First-principles data

formula & symmetry & case & method & result & measured \\
\hline
Pb2ZnTe3 & Immm & - & r2SCAN & density of states within about 0.2 eV of the Fermi level 0.064 states/eV per atom & - \\
La$_{2}$Fe$_{2}$CoPtB$_{4}$ & C222 & -0.75% uniaxial deformation along [001] & r2SCAN & density of states within about 0.2 eV of the Fermi level 0.465 states/eV per atom; energy relative to the unstrained cell 0.763 meV/atom; uniaxial stress, positive in tension -2.255 GPa & - \\
CaAl$_{2}$Te$_{4}$ & I422 & - & AM05 & volume 31.0 Å³ per atom & - \\
La$_{2}$AgAuSn$_{4}$ & Amm2 & in the unit cell of La$_{2}$AgAuGa$_{4}$ & WC & density of states within about 0.2 eV of the Fermi level 0.439 states/eV per atom & - \\
FeB & Cmcm & +1% uniaxial deformation along [010] & r2SCAN-L & density of states within about 0.2 eV of the Fermi level 0.707 states/eV per atom; mean Fermi velocity 3.003 10⁵ m/s; spin polarisation near the Fermi level -43.02 %; largest spin moment on one atom 1.511 μB & unstrained FeB (Pnma): ordered moment = 1.1 μB (for Fe, 4 K, magnetisation) \\
YRh2GaGe & P4/nmm & - & r2SCAN & elastic constant C33 190.3 GPa; elastic constant C44 42.66 GPa; Poisson's ratio (Hill average) 0.379; longitudinal speed of sound in a polycrystal 4.916 km/s; transverse speed of sound in a polycrystal 2.171 km/s; elastic Debye temperature 280.9 K & - \\
ScTa$_{2}$Ga$_{4}$ & I4/mmm & - & r2SCAN & density of states within about 0.2 eV of the Fermi level 0.352 states/eV per atom; shear modulus (Hill average) 80.28 GPa; Young's modulus (Hill average) 201.8 GPa; elastic constant C11 215.6 GPa; elastic constant C12 118.0 GPa; elastic constant C13 75.29 GPa & - \\
Pd3SeS5 & R3 & -2% biaxial strain in the (0001) plane & r2SCAN+D3(BJ) & strain normal to the (0001) plane 4.834 % & - \\
Pd$_{5}$Si$_{2}$ & C2/c & pressurized to 4 GPa & PBEsol & density of states within about 0.4 eV of the Fermi level 0.325 states/eV per atom & - \\
Na2PdO3 & C2/m & - & CAM-B3LYP & calculated smallest direct gap 6.134 eV & - \\
Cr$_{3}$Si & Fm$\bar{3}$m & - & MACE-MPA-0 (machine-learned potential) & lowest optical phonon at the zone centre (negative if imaginary) 140.4 cm⁻¹ & - \\
Sr2AlNbO6 & P4/mmm & -1% uniaxial strain along [001] & HSE06 & mean transverse strain 0.232 % & - \\